RS-DDH predicts that a neutral vacancy on the Cd sublattice (V<sub>Cd</sub>) (next to 4 S) in ordered CdS<sub>0.8</sub>Se<sub>0.2</sub> (I-4, tetragonal) (30-atom cell) has a computed width of the largest electronic gap close to E<sub>F</sub> of 1.582 eV and a largest atomic spin magnetic moment of 0.164 μ_B.
hybrid DFT (HSE06) predicts that ilmenite-type NaMnCl<sub>3</sub> has a computed width of the largest electronic gap close to E<sub>F</sub> of 5.299 eV, a computed gap between the highest occupied and lowest unoccupied levels of 5.299 eV and a largest atomic spin magnetic moment of 4.583 μ_B.
DD-PBE0+SOC predicts that a F atom occupying a N lattice site (F<sub>N</sub>) in pyrite-type GeN<sub>2</sub> (12.5% F) has a computed width of the largest electronic gap close to E<sub>F</sub> of 3.172 eV and a computed gap between the highest occupied and lowest unoccupied levels of 3.172 eV.
Experimentally, GaAs (phase not stated) has a band gap of 1.42 eV (crystalline material). DFT (r2SCAN) predicts that wurtzite GaAs (P63mc) has a computed width of the largest electronic gap close to E<sub>F</sub> of 0.967 eV and a computed gap between the highest occupied and lowest unoccupied levels of 0.967 eV.
DFT (r2SCAN) predicts that a Cu atom occupying a Hg lattice site (Cu<sub>Hg</sub>) in Ag<sub>2</sub>HgSiS<sub>4</sub> (Pmn2<sub>1</sub>, orthorhombic) (1 in 4) has a computed width of the largest electronic gap close to E<sub>F</sub> of 1.085 eV and a computed gap between the highest occupied and lowest unoccupied levels of 0.000 eV.
hybrid DFT (HSE06) gives a neutral Si antisite on the Hf site (Si<sub>Hf</sub>) in HfSiC<sub>2</sub> (Pmc2<sub>1</sub>, orthorhombic) (32-atom cell) a computed width of the largest electronic gap close to E<sub>F</sub> of 1.105 eV and a computed gap between the highest occupied and lowest unoccupied levels of 1.105 eV.
MVS predicts that a neutral vacancy on the Ga sublattice (V<sub>Ga</sub>) in ordered Ga<sub>0.5</sub>Al<sub>0.5</sub>Se<sub>0.5</sub>S<sub>0.5</sub> (P-3m1, trigonal) (32-atom cell) (remark: doubtful: the moment doesn't fit the electron count, so bands are partly filled on this k-mesh) has a computed width of the largest electronic gap close to E<sub>F</sub> of 1.536 eV and a computed gap between the highest occupied and lowest unoccupied levels of 0.000 eV.
hybrid DFT (HSE06) predicts that Ga<sub>2</sub>Si<sub>2</sub>O<sub>7</sub> (P2<sub>1</sub>/c, monoclinic) has a computed width of the largest electronic gap close to E<sub>F</sub> of 5.816 eV and a computed gap between the highest occupied and lowest unoccupied levels of 5.816 eV.
r²SCANh gives a P atom occupying an In lattice site (P<sub>In</sub>) in delafossite CuInO<sub>2</sub> (R-3m, rhombohedral) (1 in 7) a computed width of the largest electronic gap close to E<sub>F</sub> of 1.805 eV and a computed gap between the highest occupied and lowest unoccupied levels of 1.805 eV.
hybrid DFT (HSE06) predicts that a Te atom occupying a Bi lattice site (Te<sub>Bi</sub>) in R-phase BiFeO<sub>3</sub> (1 in 6) has a computed width of the largest electronic gap close to E<sub>F</sub> of 1.220 eV, a computed gap between the highest occupied and lowest unoccupied levels of 0.758 eV, a total spin magnetic moment of the cell of 1 μ_B and a largest atomic spin magnetic moment of 4.120 μ_B.
hybrid DFT (HSE06) gives an As atom occupying a Se lattice site (As<sub>Se</sub>) (next to 4 Mg) in ordered Mg<sub>0.4</sub>Hg<sub>0.2</sub>Zn<sub>0.4</sub>Se (I-4m2, tetragonal) (1 in 25) a computed width of the largest electronic gap close to E<sub>F</sub> of 1.545 eV, a computed gap between the highest occupied and lowest unoccupied levels of 0.000 eV, a total spin magnetic moment of the cell of 1 μ_B and a largest atomic spin magnetic moment of 0.401 μ_B.
rMS-RPBEl gives a neutral vacancy on the F sublattice (V<sub>F</sub>) in Ag<sub>6</sub>Mo<sub>2</sub>O<sub>7</sub>F<sub>3</sub>Cl (P3m1, trigonal) (38-atom cell) a computed width of the largest electronic gap close to E<sub>F</sub> of 1.508 eV and a computed gap between the highest occupied and lowest unoccupied levels of 0.000 eV.
hybrid DFT (HSE06) gives a neutral vacancy on the N sublattice (V<sub>N</sub>) (next to 1 Al, 2 Ga and 1 Sc) in ordered Sc<sub>0.375</sub>Ga<sub>0.375</sub>Al<sub>0.25</sub>N (P-4, tetragonal) (32-atom cell) (remark: doubtful: a hybrid seldom loses a moment, so this one has probably kept a false state from its start) a computed width of the largest electronic gap close to E<sub>F</sub> of 1.850 eV, a computed gap between the highest occupied and lowest unoccupied levels of 0.000 eV, a total spin magnetic moment of the cell of 0.000 μ_B and a largest atomic spin magnetic moment of 0.000 μ_B.
hybrid DFT (HSE06) predicts that Si substituting for P in Cu3PS4 (I-42m) (1 in 4) has a computed width of the largest electronic gap close to E<sub>F</sub> of 2.053 eV and a computed gap between the highest occupied and lowest unoccupied levels of 0.000 eV.
hybrid DFT (HSE06) predicts that a neutral vacancy on the O sublattice (V<sub>O</sub>) (4-fold site) in Cs<sub>2</sub>UO<sub>4</sub> (Cmmm, orthorhombic) (28-atom cell) has a computed width of the largest electronic gap close to E<sub>F</sub> of 1.345 eV, a computed gap between the highest occupied and lowest unoccupied levels of 0.165 eV, a total spin magnetic moment of the cell of 2 μ_B and a largest atomic spin magnetic moment of 0.529 μ_B.
evGW0@r²SCAN gives a Fe atom occupying an In lattice site (Fe<sub>In</sub>) (site 3 of 5) in ordered InP<sub>0.125</sub>As<sub>0.875</sub> (Amm2, orthorhombic) (1 in 16) (remark: doubtful) a computed width of the largest electronic gap close to E<sub>F</sub> of 0.517 eV and a computed gap between the highest occupied and lowest unoccupied levels of 0.296 eV.
r²SCAN+D4 predicts that Cu<sub>3</sub>PS<sub>2</sub>Se<sub>2</sub> (Pmn2<sub>1</sub>, orthorhombic) has a computed width of the largest electronic gap close to E<sub>F</sub> of 0.810 eV and a computed gap between the highest occupied and lowest unoccupied levels of 0.810 eV.
evGW0@r²SCAN gives ordered GeSe<sub>0.75</sub>Te<sub>0.25</sub> (Pm, monoclinic) a computed width of the largest electronic gap close to E<sub>F</sub> of 1.022 eV and a computed gap between the highest occupied and lowest unoccupied levels of 1.022 eV.
As measured, HfO2 (phase not stated) has a band gap of 5.78 eV. HISS predicts that tetragonal HfO<sub>2</sub> has a computed width of the largest electronic gap close to E<sub>F</sub> of 7.105 eV and a computed gap between the highest occupied and lowest unoccupied levels of 7.105 eV.
PBE0-1/3 predicts that an Ag atom occupying a Ca lattice site (Ag<sub>Ca</sub>) in CaLu<sub>2</sub>O<sub>4</sub> (Cmcm, orthorhombic) (1 in 4) has a computed width of the largest electronic gap close to E<sub>F</sub> of 3.068 eV, a computed gap between the highest occupied and lowest unoccupied levels of 2.991 eV, a total spin magnetic moment of the cell of 1 μ_B and a largest atomic spin magnetic moment of 0.433 μ_B.
In experiments on undoped CaSnO3 (R-3), the band gap is 4.4 eV (powder, optical absorption). DFT (r2SCAN) predicts that a Lu atom occupying a Ca lattice site (Lu<sub>Ca</sub>) in ilmenite-type CaSnO<sub>3</sub> (25% Lu) has a computed width of the largest electronic gap close to E<sub>F</sub> of 3.027 eV and a computed gap between the highest occupied and lowest unoccupied levels of 0.000 eV.
evGW@r²SCAN predicts that a neutral Se antisite on the Al site (Se<sub>Al</sub>) in InAlSe<sub>3</sub> (Cmc2<sub>1</sub>, orthorhombic) (30-atom cell) has a computed width of the largest electronic gap close to E<sub>F</sub> of 1.126 eV and a computed gap between the highest occupied and lowest unoccupied levels of 1.126 eV.
rMS-RPBEl predicts that an As atom occupying a P lattice site (As<sub>P</sub>) in BaMg<sub>2</sub>P<sub>2</sub>O<sub>8</sub> (R-3, rhombohedral) (25% As) has a computed width of the largest electronic gap close to E<sub>F</sub> of 5.302 eV and a computed gap between the highest occupied and lowest unoccupied levels of 5.302 eV.
r²SCAN+rVV10 gives Ni substituting for Sb (next to 3 Se and 3 Te) in Sb2Se2Te (R3m) (1 in 14) (remark: doubtful: the moment doesn't fit the electron count, so bands are partly filled on this k-mesh) a computed width of the largest electronic gap close to E<sub>F</sub> of 0.565 eV and a computed gap between the highest occupied and lowest unoccupied levels of 0.000 eV.